LaCoB5O10 (P21/c): calculated and measured properties

### Volume
| source | value | notes |
|---|---|---|
| r2SCAN+U | 9.38 Å³/atom | calculated |
| lab | 9.59 Å³/atom | diffraction |